Calculated properties

r²SCAN gives TiCuAuAl (space group F-43m) a mean atomic volume of 15.0 Å^3/atom.
r²SCAN gives LiFeN (space group Pnma) a mean atomic volume of 11.2 Å^3/atom.
When Sn (I4/mmm) is measured, the volume is 29.51 Å³/atom (diffraction). r²SCAN predicts that body-centered tetragonal Sn (space group I4/mmm) has a mean atomic volume of 27.2 Å^3/atom.
r²SCAN predicts that SrEuN₄ (space group C2) has a mean atomic volume of 14.5 Å^3/atom.
r²SCAN+rVV10 gives YInSnBr₆ (space group P312) a mean atomic volume of 36.1 Å^3/atom.
r²SCAN+rVV10 gives NaLi₂ICl₆ (space group P1) a mean atomic volume of 25.4 Å^3/atom.
r²SCAN predicts that V₂Ni₉Cu (space group P4/mmm) has a mean atomic volume of 10.8 Å^3/atom.
r²SCAN+rVV10 gives C₁₁H₁₂CuMoN₂O₉P₂ (space group P-1) a mean atomic volume of 10.0 Å^3/atom.
r²SCAN+rVV10 predicts that Cs₈Au₃HBr₄ (space group R-3m) has a mean atomic volume of 45.1 Å^3/atom.
r²SCAN gives Zr₄InSbN₂ (space group P-6m2) a mean atomic volume of 17.5 Å^3/atom.
r²SCAN predicts that Gd₃Ni₁₃B₂ (space group P6/mmm) has a mean atomic volume of 12.6 Å^3/atom.
r²SCAN predicts that NaTcF₆ (space group P312) has a mean atomic volume of 14.4 Å^3/atom.
r²SCAN+rVV10 predicts that C8H12O5 (space group P-1) has a mean atomic volume of 8.4 Å^3/atom.
r²SCAN predicts that VFeCo₄Ga₂ (space group R-3m) has a mean atomic volume of 11.7 Å^3/atom.
r²SCAN+rVV10 gives AuSbSe₂ (space group R-3m) a mean atomic volume of 29.7 Å^3/atom.
r²SCAN predicts that SrCuGa₂ (space group R-3m) has a mean atomic volume of 21.9 Å^3/atom.